Formula  Space group  System  measured  Theory  Bulk modulus [GPa]
Ti4Ir3  P-1  -  -  r²SCAN  221
BiSbTe3  P2/m, monoclinic  -  -  r²SCAN+rVV10  30
EuY2O4  Fd-3m, cubic  -  -  r²SCAN  119
RbSH  P2_1/m, monoclinic  -  -  r²SCAN+rVV10  15
MnCoSn4  I4/m, tetragonal  -  -  r²SCAN  74
BaMgSbF  P4/nmm, tetragonal  -  -  r²SCAN  42
LiVSi2O6 clinopyroxene  C2/c, monoclinic  -  -  r²SCAN+U  133
Ca5Al2Bi6  Pbam, orthorhombic  -  -  r²SCAN+rVV10  38
BaSm2CoO5  Imm2, orthorhombic  -  -  r²SCAN+U  131
Hf3O  R-3c  -  -  GGA-PBEsol  159
ferroelectric NaNO2  -  no spin  NaNO2 (Imm2): bulk modulus 21.9 GPa (single crystal, X-ray diffraction in a diamond anvil cell)  r²SCAN+U  30
Co5Ni  C2/m  -  -  r²SCAN  215
HfTi2Sb  Cmcm, orthorhombic  -  -  r²SCAN  121
WTeSe  P-3m1, trigonal  -  -  r²SCAN+rVV10  43
CoPbGe  F-43m, cubic  -  -  GGA-PBEsol  103
Sc2SiCl2  R-3m  -  -  r²SCAN+D4  28